First-principles data

When RbAgSiTe<sub>3</sub> in P2<sub>1</sub>3 is calculated with HSE06 hybrid DFT, the computed band-gap energy is 2.05 eV.
We ran r2SCAN meta-GGA on Ca<sub>3</sub>YCuSi<sub>7</sub> in P-6m2 and found that its computed band-gap energy is 0.00 eV.
When LaCuTeSe in P2<sub>1</sub>/c is calculated with HSE06 hybrid DFT, the computed band-gap energy is 1.02 eV.
When W15Te6Se14S10 in P-6 is calculated with HSE06+D3, the computed band-gap energy is 0.86 eV.
When B<sub>2</sub>O<sub>3</sub>NH<sub>3</sub> in R3 is calculated with HSE06 hybrid DFT, the computed band-gap energy is 6.33 eV.
When chalcopyrite zinc silicon phosphide in I-42d is calculated with DD-r2SCANH with spin-orbit coupling, the computed band-gap energy is 2.06 eV. When it is measured, the band gap is 2.1 eV (chalcopyrite, earlier experiments on single crystals).
We ran r2SCAN+U on K<sub>7</sub>Ba<sub>5</sub>Cu<sub>7</sub>O<sub>12</sub> in Amm2 and found that its computed band-gap energy is 2.25 eV.
When ZnIn<sub>2</sub>Ga<sub>2</sub>As<sub>4</sub>Te in Cm is calculated with G0W0 with spin-orbit coupling, the computed band-gap energy is 0.85 eV.
When Hf<sub>2</sub>IrAl<sub>3</sub> in P6<sub>3</sub>/mmc is calculated with r2SCAN meta-GGA, the computed band-gap energy is 0.00 eV.
We ran HSE06 hybrid DFT on MgZnSeS in P3m1 and found that its computed band-gap energy is 3.05 eV.
When BaLaAlTiO<sub>6</sub> in F-43m is calculated with HSE06 hybrid DFT, the computed band-gap energy is 4.52 eV.
When LiB<sub>3</sub>O<sub>2</sub>N<sub>2</sub> in P2<sub>1</sub>/m is calculated with HSE06 hybrid DFT, the computed band-gap energy is 4.12 eV.